Computed values

Calculations on CeMoF6 in P312 with r2SCAN+U yield a maximum local magnetic moment of 1.76 Bohr magnetons, a volume magnetization μ$_{0M}$ of 0.00 T and an E(lowest non-FM order) − E(FM) of -53 meV per magnetic atom.
Calculations on Fe3Si2O8 in P21/c with r2SCANh yield a maximum local magnetic moment of 3.97 Bohr magnetons, a volume magnetization μ$_{0M}$ of 0.00 T and an E(lowest non-FM order) − E(FM) of -66 meV per magnetic atom.
With DFT (r2SCAN), we obtain for Ni$_2$AlO$_4$ in Fd$\bar{3}$m (remark: the magnetic order is undecided) a maximum local magnetic moment of 1.34 Bohr magnetons, a volume magnetization μ$_{0M}$ of 0.53 T, a Fermi-level spin polarization magnitude of 100 % and an E(lowest non-FM order) − E(FM) of 3 meV per magnetic atom.
With DFT (r2SCAN), we obtain for Fe7Co24Ge in Pm-3m a maximum local magnetic moment of 2.93 Bohr magnetons, a volume magnetization μ$_{0M}$ of 2.03 T, a Fermi-level spin polarization magnitude of 55 % and an E(lowest non-FM order) − E(FM) of 59 meV per magnetic atom.
Calculations on FePtSb$_4$ in P2/m with DFT (r2SCAN) yield a maximum local magnetic moment of 1.58 Bohr magnetons, a volume magnetization μ$_{0M}$ of 0.00 T, a Fermi-level spin polarization magnitude of 0.00 % and an E(lowest non-FM order) − E(FM) of -16 meV per magnetic atom.
Calculations on Zn$_{15}$CrHf$_{16}$O$_{48}$ in P1 with DFT (r2SCAN) (remark: the magnetic order is undecided) yield a maximum local magnetic moment of 3.01 Bohr magnetons, a volume magnetization μ$_{0M}$ of 0.05 T and an E(lowest non-FM order) − E(FM) of 0.0 meV per magnetic atom.
With DFT (r2SCAN), we obtain for Sc6IrTe2 in P-62m (remark: the magnetic order is undecided) a maximum local magnetic moment of 0.08 Bohr magnetons, a volume magnetization μ$_{0M}$ of 0.05 T, a Fermi-level spin polarization magnitude of 6 % and an E(lowest non-FM order) − E(FM) of 1 meV per magnetic atom.
Calculations on TiMnIr2 in P4/mmm with DFT (r2SCAN) yield a maximum local magnetic moment of 3.68 Bohr magnetons, a volume magnetization μ$_{0M}$ of 0.00 T, a Fermi-level spin polarization magnitude of 0.00 % and an E(lowest non-FM order) − E(FM) of -136 meV per magnetic atom.
With r2SCANh, we obtain for In$_2$V$_2$O$_7$ in C2/m a maximum local magnetic moment of 0.77 Bohr magnetons and a volume magnetization μ$_{0M}$ of 0.16 T.
With r2SCAN+rVV10, we obtain for CsV2Br6 in P-31m (remark: the magnetic order is undecided) a maximum local magnetic moment of 2.22 Bohr magnetons, a volume magnetization μ$_{0M}$ of 0.19 T and an E(lowest non-FM order) − E(FM) of 0.0 meV per magnetic atom.
Calculations on CsW$_2$O$_6$ in Fd$\bar{3}$m with DFT-PBEsol yield a maximum local magnetic moment of 0.20 Bohr magnetons, a volume magnetization μ$_{0M}$ of 0.08 T, a Fermi-level spin polarization magnitude of 91 % and an E(lowest non-FM order) − E(FM) of 13 meV per magnetic atom.
With DFT-PBEsol, we obtain for Ni$_2$Mn$_3$O$_8$ in C2/m a maximum local magnetic moment of 2.26 Bohr magnetons, a volume magnetization μ$_{0M}$ of 0.47 T and an E(lowest non-FM order) − E(FM) of -170 meV per magnetic atom.
With r2SCAN+U, we obtain for Sr15Cu8ScO24 in C2 a maximum local magnetic moment of 0.54 Bohr magnetons, a volume magnetization μ$_{0M}$ of 0.02 T and an E(lowest non-FM order) − E(FM) of -133 meV per magnetic atom.
Calculations on CaZrMn4Si4 in P4/mmm with DFT (r2SCAN) yield a maximum local magnetic moment of 2.38 Bohr magnetons, a volume magnetization μ$_{0M}$ of 0.00 T, a Fermi-level spin polarization magnitude of 0.00 % and an E(lowest non-FM order) − E(FM) of -20 meV per magnetic atom.
Calculations on CuCr$_2$Se$_4$ in Fd$\bar{3}$m with DFT (r2SCAN) yield a maximum local magnetic moment of 2.86 Bohr magnetons, a volume magnetization μ$_{0M}$ of 0.44 T, a Fermi-level spin polarization magnitude of 52 % and an E(lowest non-FM order) − E(FM) of 38 meV per magnetic atom. As measured, it has an ordered moment of 2.64 μB (single crystal, for Cr, polarized neutron diffraction) and a saturation moment per atom of 0.7243 μB (single crystal, saturation magnetization).
Calculations on VBe$_{15}$Si$_{16}$As$_{32}$ in I$\bar{4}$ with r2SCANh (remark: the magnetic order is undecided) yield a maximum local magnetic moment of 2.21 Bohr magnetons and a volume magnetization μ$_{0M}$ of 0.03 T.